Relaxed structures from a DFT study of interstitial W in Pb2ZrTiO6 (R3m)

They can include metastable forms and reference structures, such as a clean host or a free molecule. Learned potentials proposed many of the starting structures, and made any amorphous part.

A periodic cell (O36Pb12Ti6WZr6, charge -2), relaxed in DD-RSH-CAM with forces of up to 0.10 eV/Å left:
61
Lattice="5.7339 -6.621 -4.7477 -2.867 8.2762 -4.7477 5.7339 6.621 4.7477" pbc="T T T"
O 4.371 2.288 -7.612
W 1.481 4.196 -6.378
Ti 2.797 1.626 -6.294
O 4.368 0.755 -5.302
O 3.078 3.356 -5.251
O 7.222 5.798 -5.315
O 4.476 5.917 -5.217
O 1.538 5.959 -5.206
O 5.585 -1.779 -5.071
Pb 3.068 -1.613 -4.811
Pb 5.503 3.524 -4.841
Pb 2.891 7.967 -4.85
Zr 5.774 0.138 -3.917
Zr 8.567 4.984 -3.859
Zr 2.604 4.81 -3.824
Pb 6.327 -2.941 -3.111
O 4.159 -0.688 -2.87
O 5.598 1.815 -2.867
O 4.398 4.233 -2.887
O 2.941 6.637 -2.921
O 1.515 8.915 -2.891
O 4.203 8.921 -2.861
O 7.336 9.148 -2.934
O 7.271 -0.795 -2.806
O 7.092 4.059 -2.832
O 8.681 6.621 -2.816
Pb 5.38 6.445 -2.56
Pb 3.061 1.476 -2.45
O 1.361 4.039 -2.534
Pb -0.263 6.801 -2.51
Pb 8.684 1.771 -2.383
Ti 2.752 8.286 -1.57
Ti 2.812 -1.696 -1.546
Ti 8.668 -1.581 -1.454
Ti -0.048 3.294 -1.519
Ti 5.773 3.317 -1.492
O 8.695 0.021 -0.55
O 2.828 0.109 -0.581
O 4.256 2.529 -0.598
O 7.106 2.474 -0.553
O 5.644 4.928 -0.55
O 4.159 7.212 -0.604
O 1.433 7.363 -0.6
O 2.831 9.838 -0.611
O 9.904 2.492 -0.549
O 4.272 12.344 -0.547
O 7.173 7.47 -0.444
O 1.228 2.443 -0.25
Pb 3.076 5.158 -0.16
Pb 0.114 0.246 -0.121
Pb 5.382 9.633 -0.125
Zr 2.982 1.638 0.836
Zr 8.504 1.609 0.899
Zr 5.793 6.692 0.865
O 8.676 3.453 1.813
O 4.261 5.662 1.847
O 7.138 5.675 1.892
O 2.901 3.325 1.987
O 4.348 10.672 1.98
O 5.726 8.229 2.218
Pb 5.7 3.561 2.32
